Simulation summary

Formula, Symmetry, Case, Functional, Remark, Calculated VBM–CBM gap [eV], expt.
InKClBr, #38, -, LDA, -, 1.49, -
HfSiC₂, #186, "+1.6% (0001) biaxial strain, out-of-plane dimension fixed", HSE06, -, 1.98, -
HgMnBa₂S₄, #123, under +4.5% shear between [100] and [001], optB86b-vdW, -, 0.00, -
GaIn₃Te₂Se₂, #156, under biaxial strain of +0.5% in the (0001) plane, PBE+D3(BJ), doubtful: the gap is so narrow that the bands may be crossed or inverted, 0.12, -
BiMn₂Cl, #156, -, r²SCANh, -, 0.48, -
GaAl₃N₄, #221, at 12 GPa, LDA (VWN), -, 2.01, "Al0.75Ga0.25N (alloy, wurtzite, P63mc): band gap = 5.25 eV (film, 300 K, deep-UV photoluminescence)"
HfGeO₄, #115, -, B3LYP, -, 2.74, -
Hg₄S₂SeTe, #156, "P3m1 site ordering, fraction of unlike pairs = 30%", PBE0, -, 0.20, -